{"compound": "GaAlNP", "space_group": "P3m1", "method": "PBE", "V/N [Å3/atom]": 15}
{"compound": "WMoO6", "space_group": "P4cc, tetragonal", "system": "at a pressure of 2.5 GPa", "method": "SevenNet-0 (machine-learned potential)", "V/N [Å3/atom]": 14}
{"compound": "H2CdTiO4", "space_group": "Pm, monoclinic", "method": "MACE-MPA-0 (machine-learned potential)", "V/N [Å3/atom]": 10}
{"compound": "cuprite (Cu2O)", "system": "(001) plane strained biaxially by +2.4%", "method": "rigid-ion Morse (force field)", "V/N [Å3/atom]": 13, "observed": "unstrained Cu2O (Pn-3m): volume = 12.97 Å³/atom (diffraction)"}
{"compound": "Sc3TlC", "space_group": "Pm-3m", "method": "PBE", "V/N [Å3/atom]": 19}
{"compound": "Ru5Rh", "space_group": "C2/m, monoclinic", "system": "(001) plane strained biaxially by +2.4%", "method": "PBEsol", "V/N [Å3/atom]": 14}
{"compound": "Ni3SnPbS2", "space_group": "R-3m, rhombohedral", "method": "PBE", "V/N [Å3/atom]": 18}
{"compound": "TiCrCN", "space_group": "R3m, rhombohedral", "method": "PBEsol", "remark": "not the ground state", "V/N [Å3/atom]": 9}
{"compound": "Sb8Te9", "space_group": "R-3m", "system": "-2% uniaxial strain along [11-20]", "method": "PBE+D3(BJ)", "V/N [Å3/atom]": 31, "observed": "unstrained Sb8Te9 (R-3m): volume = 31.85 Å³/atom (293 K, diffraction)"}
{"compound": "Ca3GeS", "space_group": "Pm-3m, cubic", "method": "LDA", "V/N [Å3/atom]": 27}
{"compound": "half-Heusler ErNiSb", "space_group": "F-43m", "system": "-0.75% biaxial strain in the (001) plane", "method": "PBEsol", "V/N [Å3/atom]": 20, "observed": "unstrained ErNiSb (F-43m): volume = 20.55 Å³/atom (diffraction)"}
{"compound": "wurtzite GaAs", "space_group": "P6_3mc, hexagonal", "system": "[0001] axis strained uniaxially by +2.4%", "method": "AM05", "V/N [Å3/atom]": 24, "observed": "unstrained GaAs (F-43m): volume = 22.59 Å³/atom (diffraction)"}